First-principles data

At the r²SCAN level, RbBeF3 (Pm-3m) shows an average volume per atom of 11.0 Å³/atom.
According to GGA-PBE, NdMg3 (P63/mmc) has an average volume per atom of 26.3 Å³/atom. Measurements on NdMg3 (Fm-3m) find a volume of 25.23 Å³/atom (diffraction).
At the r2SCAN+rVV10 level, GeHfTe (P4/nmm) shows an average volume per atom of 21.2 Å³/atom. In the lab, GeHfTe (P4/nmm) shows a volume of 21.22 Å³/atom (diffraction).
According to r2SCAN+D4, Zr3Ir3Bi2Sb (Imm2) has an average volume per atom of 21.7 Å³/atom.
According to r2SCAN+U, CoKMn₂O₆ (C2/m) has an average volume per atom of 13.4 Å³/atom.
According to r2SCAN+rVV10, CN₂Ni₂O (P-6m2) has an average volume per atom of 9.3 Å³/atom.
According to r²SCAN, AgMgSb (Cmcm) has an average volume per atom of 22.9 Å³/atom. Experimentally, AgMgSb (I-4c2) has a volume of 22.27 Å³/atom (diffraction).
According to r2SCAN+rVV10, Au₄I₅Tl (P-42₁m) has an average volume per atom of 33.1 Å³/atom.